First-principles data

Ru (R-3m) by DFT-PBEsol -> volume per atom 13 Å3/atom [measured: Ru (P63/mmc): volume 13.57 Å³/atom (diffraction)]
TaSn2 intermetallic (Fddd) by r²SCAN+D3(BJ)-ATM -> volume per atom 22 Å3/atom [measured: volume 22.04 Å³/atom (diffraction)]
RhCo4Pt3 (C2/m) by MACE-MPA-0 (machine-learned potential) -> volume per atom 13 Å3/atom
SrCu2SiS4 (I-42m) by DFT-HSE06 -> volume per atom 20 Å3/atom
BeGeSb2 (I-42d) by PET-OMat-S (machine-learned potential) -> volume per atom 26 Å3/atom
SrPb3 intermetallic (Pm-3m) by DFT-r2SCAN -> volume per atom 31 Å3/atom [measured: SrPb3 (P4/mmm): volume 30.84 Å³/atom (diffraction)]
LaScCu4 intermetallic (P6/mmm) by r²SCAN+rVV10 -> volume per atom 18 Å3/atom
RuCoAl2 (Cmmm) by AM05 -> volume per atom 12 Å3/atom
SrNa2SeS (C2/m) by DFT-r2SCAN -> volume per atom 26 Å3/atom
ScTeCl (Pmmn) by PET-MAD-S 1.6+D3(BJ) (machine-learned potential) -> volume per atom 29 Å3/atom
indium vanadium selenide (InVSe2) (P-6m2) by DFT-r2SCAN -> volume per atom 22 Å3/atom
ordered Zr0.5Ti0.5O2 (Pmma) by DFT-HSE06 -> volume per atom 12 Å3/atom